Formula & Space group & Case & Method & Remark & Result & observed \\
\hline
GaAl4BAs6 & P3m1 & - & PET-MAD-S 1.6 (machine-learned potential) & - & C44 39.60 GPa; ν_VRH 0.250; HV (empirical estimate) 6.653 GPa; longitudinal sound velocity vl (polycrystalline) 5.652 km/s; transverse elastic wave velocity in the polycrystal 3.265 km/s; θD from elastic constants 388.9 K & - \\
Cs2RbTl3I6 & C2/m & -2.4% biaxial strain in the (001) plane & PET-OMat-S (machine-learned potential) & - & strain energy 2.264 meV per atom; mean in-plane stress (negative in compression) -0.295 GPa & - \\
Nb₃Au₂ & No. 139 & - & DFT-r2SCAN & - & cell volume per atom 18 Å³/atom & volume = 17.34 Å³/atom (diffraction) \\
CdInGaGeN₄ & No. 82 & - & MACE-MPA-0 (machine-learned potential) & - & cell volume per atom 14 Å³/atom & - \\
Zr₃Pt₄As₄ & No. 121 & on the lattice of Zr3Pt4Sb4 & HISS & - & calculated min. direct gap 0.931 eV; hole effective mass mh* harmonically averaged over directions 0.269 m0 & - \\
C₂₀H₂₈O₄ & No. 2 & - & DFT (LDA) & doubtful: it includes the strain energy of another functional's geometry & enthalpy of formation -0.2 eV/atom & - \\
GaB3N2As2 & P-6m2 & - & DFT (LDA) & - & cell volume per atom 16 Å³/atom & - \\
S (sulfur) & No. 139 & - & DFT (LDA) & - & D(E) averaged from about 0.2 eV below to about 0.2 eV above EF 0.328 states/eV per atom; mean carrier speed at the Fermi energy 8.760 10⁵ m/s & - \\
Ba₄Hf₃O₁₀ & No. 139 & - & DFT-r2SCAN & - & enthalpy of formation -3.7 eV/atom & - \\
C₈H₁₀N₂ & No. 14 & at 8 GPa & HSE06+D3(BJ) & - & cell volume per atom 7 Å³/atom & C8H10N2 (P21/c) at ambient pressure: volume = 9.35 Å³/atom (295 K, diffraction) \\
Mg₂Hf₂SbAs & No. 63 & -0.5% biaxial strain in the (001) plane & DFT-HSE06 & - & cell volume per atom 21 Å³/atom & - \\
GaB₄P₅ & No. 160 & - & DFT-r2SCAN & - & cell volume per atom 13 Å³/atom & - \\
NbAgSi₂ & No. 129 & - & DFT-HSE06 & - & D(E) averaged from about 0.2 eV below to about 0.2 eV above EF 0.144 states/eV per atom; Hill shear modulus 83.12 GPa; Hill-averaged Young's modulus 212.1 GPa; C11 261.8 GPa; C12 170.4 GPa; C13 86.27 GPa & - \\
C₆H₁₄Fe₂N₄O₄S₂ & No. 2 & - & LDA+U & - & calculated band-gap energy 1.7 eV & - \\
Sn₄PbSiN₂ & No. 10 & - & DFT-r2SCAN & - & D(E) averaged from about 0.2 eV below to about 0.2 eV above EF 0.388 states/eV per atom & - \\
Li2InAlS2TeSe & P1 & - & PET-MAD-S 1.6 (machine-learned potential) & - & Hill shear modulus 18.41 GPa; Hill-averaged Young's modulus 47.33 GPa; ν_VRH 0.285; longitudinal sound velocity vl (polycrystalline) 4.119 km/s; transverse elastic wave velocity in the polycrystal 2.257 km/s; θD from elastic constants 258.0 K & - \\
Cr₃Pd₇ & No. 12 & no spin & DFT-r2SCAN & - & unit cell dimension a 13.89 Å; b-axis lattice constant 3.732 Å; lattice constant c 5.467 Å; crystal density 10.73 g/cm^3; mean distance to the closest neighbouring atom 2.552 Å & - \\
Ca₂Pd₂Ag & No. 15 & - & DFT-HSE06 & - & enthalpy of formation -0.7 eV/atom & - \\
NbW & No. 123 & - & DFT-PBEsol & - & D(E) averaged from about 0.4 eV below to about 0.4 eV above EF 0.680 states/eV per atom; relative energy vs. Fd-3m ordering 17.68 meV per atom & - \\
Bi₅As₄Te & No. 71 & - & r²SCAN-L & doubtful: it includes the strain energy of another functional's geometry & enthalpy of formation 0.0 eV/atom & - \\
C₂₂H₂₄S₂ & No. 2 & at 0.5 GPa & HSE06+D3 & - & calculated band-gap energy 3.5 eV & - \\
Cr8Co & I4/mmm & - & DFT-PBEsol & - & D(E) averaged from about 0.2 eV below to about 0.2 eV above EF 0.991 states/eV per atom; spin polarization near the Fermi level 13.69 %; maximum local spin moment 1.296 Bohr magnetons & - \\
PdInF6 & P-1 & -1.2% uniaxial strain along [100] & DFT-PBEsol & - & strain energy 0.469 meV per atom; stress along the uniaxial loading direction (positive for tension) -0.241 GPa & - \\
HfVNb2N2 & Amm2 & - & DFT-PBEsol & - & crystal density 9.408 g/cm^3; mean distance to the closest neighbouring atom 2.045 Å; unit cell dimension a 3.060 Å; b-axis lattice constant 7.280 Å; lattice constant c 7.024 Å; avg. NN distance at the Nb site (3 neighbors) 2.152 Å & - \\